DFT results

CsIBr2 (space group Cmcm) by r²SCAN+rVV10 => mean atomic volume 40.9 Å³/atom
KIO3 (space group P21/m) by r2SCAN meta-GGA => mean atomic volume 19.4 Å³/atom; vs experiment: KIO3 (P1): volume 17.76 Å³/atom (diffraction)
InSb3Te2 (space group P-3m1) by r²SCAN+rVV10 => mean atomic volume 30.0 Å³/atom
CsI3O2 (space group R-3m) by r²SCAN+rVV10 => mean atomic volume 29.8 Å³/atom